Computed values

When ordered InSb₀.₂₅P₀.₇₅ (P4̄3m) is calculated with r²SCAN, the Hill shear modulus is 30.54 GPa, the polycrystalline Young's modulus (Hill) is 78.57 GPa, the single-crystal elastic constant C11 is 88.32 GPa, the single-crystal elastic constant C12 is 47.75 GPa and the single-crystal elastic constant C44 is 40.18 GPa.
We ran r²SCAN on Cu₂Sc (I4/mmm) and found that its volume is 15 Å^3/atom.
When a nanosheet of MoSe₂ (constrained to the MoS₂ lattice) is calculated with GGA-PBE, the IP is 5.1 eV.
When rutile SnO₂ (+1.5% (110) biaxial strain) is calculated with r²SCAN, the volume is 12 Å^3/atom. Experiment gives unstrained SnO2 (P42/mnm) a volume of 11.92 Å³/atom (diffraction).
We ran GGA-PBE on CaNi5 (P6/mmm) and found that its volume is 14 Å^3/atom.
When AlGa₂As₃ (Imm2) is calculated with GGA-PBEsol, the cell length a is 4.009 Å, the b-axis lattice constant is 12.03 Å, the cell length c is 5.667 Å, the crystallographic density Dx is 4.756 g/cm³ and the average nearest-neighbor distance is 2.452 Å.
We ran MACE-MPA-0 (machine-learned potential) on GePtS₂Se₂ (P3m1) (remark: doubtful: it includes the strain energy of another functional's geometry) and found that its formation energy from the elements is -0.2 eV atom⁻¹.
We ran GGA-PBEsol on Pt and found that its DOS within ~0.2 eV of EF is 1.798 states/eV per atom, its average electron speed at the Fermi level is 4.258 10⁵ m/s, its Hill shear modulus is 65.34 GPa, its polycrystalline Young's modulus (Hill) is 182.1 GPa, its single-crystal elastic constant C11 is 350.9 GPa and its single-crystal elastic constant C12 is 251.4 GPa. As measured, it has a shear modulus of 61 GPa (polycrystal, 291 K, pure, cast), a Young's modulus of 171 GPa (298 K, commercially pure), a C11 of 346.7 GPa (cubic, single crystal) and a C12 of 251 GPa (cubic, single crystal, 298 K).
When WMoO6 (P4cc) is calculated with GGA-PBEsol, the formation energy from the elements is -2.1 eV atom⁻¹.
We ran GGA-PBE on NbSiC₂ (P3m1) (+0.8% (0001) biaxial strain) and found that its cell length a is 3.248 Å, its cell length c is 16.45 Å, its crystallographic density Dx is 4.808 g/cm³, its average nearest-neighbor distance is 1.975 Å, its distance from carbon to the closest atom in its first coordination shell is 1.898 Å and its longest center-to-vertex distance in the C coordination polyhedron is 2.163 Å.
We ran PBEsol+D3(BJ) on zinc-blende CuBr and found that its volume is 21 Å^3/atom. In the lab, it shows a volume of 23.03 Å³/atom (diffraction).
We ran r²SCAN on ordered Ge₀.₂₅Si₀.₇₅O₂ (P4̄) and found that its volume is 15 Å^3/atom.
We ran GGA-PBEsol on KBr (Pm3̄m) (at 4 GPa) and found that its cell length a is 3.741 Å, its crystallographic density Dx is 3.774 g/cm³, its average nearest-neighbor distance is 3.240 Å, its distance from potassium to the closest atom in its first coordination shell is 3.240 Å, its longest center-to-vertex distance in the K coordination polyhedron is 3.240 Å and its relative volume change is -13.90 %. Experiment gives KBr (Fm-3m) at ambient pressure a density of 2.819 g/cm³.
When ordered Hf₀.₅Zr₀.₂₅Ti₀.₂₅O₂ (Pm) is calculated with GGA-PBEsol, the distance from titanium to the closest atom in its first coordination shell is 1.944 Å and the longest center-to-vertex distance in the Ti coordination polyhedron is 2.291 Å.
When InGaAl2Sb4 (Pmm2) (at 1 GPa) is calculated with GGA-PBEsol, the volume is 30 Å^3/atom.
When HfFe₂BaO₆ (P4/mmm) is calculated with GGA-PBE, the net magnetic moment μ is 0.4 μB per atom.
We ran r²SCAN on ZnRbCO₃F (P6̄m2) and found that its crystallographic density Dx is 4.092 g/cm³, its average nearest-neighbor distance is 1.727 Å, its cell length a is 5.015 Å, its cell length c is 4.283 Å and its average of the 9 shortest interatomic distances from the Rb site is 2.753 Å.
We ran PW91 on Sr2HfMnO6 (P4/mmm) (+2.4% biaxial strain in the (001) plane) (remark: not the ground state; doubtful) and found that its DOS within ~0.2 eV of EF is 0.163 states/eV per atom and its spin polarisation near the Fermi level is 93.55 %.
When Ga₂Ag₃Ni₃ (Pmmm) is calculated with RPBE (remark: doubtful: it includes the strain energy of another functional's geometry), the formation energy from the elements is 0.0 eV atom⁻¹.
We ran GGA-PBE on Hf₂BiKO₆ (Amm2) (initial symmetry: Cm (No. 8)) and found that its crystallographic density Dx is 7.985 g/cm³, its average nearest-neighbor distance is 2.155 Å, its cell length a is 8.337 Å, its b-axis lattice constant is 5.833 Å, its cell length c is 5.996 Å and its shortest interatomic distance involving Bi is 2.170 Å.
When Ti₄CN₃ (Pm3̄m) (at 2.5 GPa) is calculated with r²SCAN, the lowest optical phonon frequency at Γ (imaginary shown as negative) is 280.7 cm-1.
We ran GGA-PBEsol on double perovskite InAgCs₂Br₆ (Fm3̄m) (at 1.5 GPa) and found that its cell length a is 10.75 Å, its crystallographic density Dx is 5.170 g/cm³ and its average nearest-neighbor distance is 2.896 Å. As measured, InAgCs2Br6 (cubic double perovskite, Fm-3m) at ambient pressure has a = 11 Å (powder, XRD).
We ran GGA-PBE on Zr₅C₃Si₂ (R3̄m) and found that its computed VBM–CBM gap is 0.0 eV.
When ordered SnS₀.₅Se₀.₂₅Te₀.₂₅ (Pm) (-1.5% (001) biaxial strain) is calculated with rev-vdW-DF2, the cell length a is 4.500 Å, the b-axis lattice constant is 4.105 Å, the cell length c is 23.37 Å, the crystallographic density Dx is 5.737 g/cm³, the average nearest-neighbor distance is 2.728 Å and the distance from selenium to the closest atom in its first coordination shell is 2.764 Å.
We ran LDA on PdMoTe4 (P-3m1) (at 0.5 GPa) and found that its volume is 24 Å^3/atom.
When FeLaCa₂O₆ (R3̄) is calculated with GGA-PBE, the volume is 14 Å^3/atom.
We ran GGA-PBE on InAgBa₂O₄ (P4/mmm) (remark: without LO-TO splitting) and found that its highest phonon wavenumber at q = 0 (without LO–TO splitting) is 628 cm-1.
When BiAgK₂Sb₂ (P4̄m2) is calculated with RPBE, the lowest optical phonon frequency at Γ (imaginary shown as negative) is 40.43 cm-1.
When YLiS2O8 (Amm2) is calculated with LDA, the computed VBM–CBM gap is 4.9 eV.
When ordered Ba₀.₅Sr₀.₅TiO₃ (Amm2) (+3% (001) biaxial strain) is calculated with PET-OMat-S (machine-learned potential), the strain energy Es is 21.03 meV atom⁻¹ and the mean in-plane stress σ∥ (positive = tensile) is 8.135 GPa.
We ran HSEsol on a nanosheet of Ga₂Te₂S (constrained to the In₂Te₂S lattice) (remark: doubtful: this k-mesh is coarse for a metal) and found that its WF is 5.8 eV.
When CoLi₂Cl₄ (Cmmm) (-3% (001) biaxial strain) is calculated with MACE-MPA-0 (machine-learned potential), the strain energy Es is 6.953 meV atom⁻¹ and the mean in-plane stress σ∥ (positive = tensile) is -1.961 GPa.